Calculated properties

1. Co$_{4}$GeTi (space group P-6m2, No. 187), at 10 GPa: DFT (r2SCAN) electronic DOS in a window of about ±0.2 eV centered on the Fermi energy 0.844 states/eV per atom
2. Ga$_{3}$AlP$_{4}$ (space group R3m, No. 160), at 1.5 GPa: DFT (PBE) lattice parameter a 3.869 Å, lattice constant c 75.79 Å, ρ 3.651 g/cm^3, mean nearest-neighbor separation 2.368 Å, shortest Ga nearest-neighbour distance 2.367 Å, longest Ga bond length in the first coordination shell 2.374 Å
3. La2Fe2In (space group P4/mbm): DFT (PBE) largest atomic spin magnetic moment 2.090 μB
4. Na2BaMgPNO8 (space group P3), +3.6% uniaxial strain along [11-20], other dimensions held: DFT (PBE) mean nearest-neighbor separation 1.740 Å, shortest N nearest-neighbour distance 1.319 Å, longest N bond length in the first coordination shell 1.456 Å
5. B2 ScRu, -1.5% uniaxial strain along [110]: DFT (PBE) electronic DOS in a window of about ±0.2 eV centered on the Fermi energy 0.930 states/eV per atom, Fermi-surface average of v$_{F}$ 5.133 10⁵ m/s, E$_{strain}$ 1.581 meV/atom, uniaxial stress σ (positive in tension) -2.064 GPa
6. MnCo$_{4}$B$_{2}$Si (space group I4/mcm, No. 140): DFT (PBE) formation enthalpy -0.4 eV/atom
7. Ge2As2Te5 (space group P-3m1): hybrid DFT (HSE06) calculated energy gap 0.5 eV
8. Ta$_{3}$VO$_{10}$ (space group Pm, No. 6): vdW-DF-C09 (remark: doubtful) electron band mass 2.83 m₀
9. CdZnSSe (space group P3m1, No. 156): Stillinger-Weber (force field) elastic modulus C$_{44}$ 34.41 GPa, ν (Hill average) 0.266, isotropic aggregate V$_{P}$ 4.838 km s⁻¹, v$_{t}$ (polycrystal) 2.734 km s⁻¹, Debye temperature derived from elastic moduli 314.6 K
10. Sc3GaO6 (space group R3), at 12 GPa: PBE0 calculated energy gap 7.3 eV
11. Pb$_{3}$Ge$_{5}$ (space group C222, No. 21): PET-MAD-S 1.6 (machine-learned potential) volume 24 Å³/atom
12. PrOCl (space group P4/nmm, No. 129), -3% biaxial strain in the (001) plane: SevenNet-0 (machine-learned potential) volume 19 Å³/atom; vs measured: unstrained PrOCl (P4/nmm): volume = 18.63 Å³/atom (diffraction)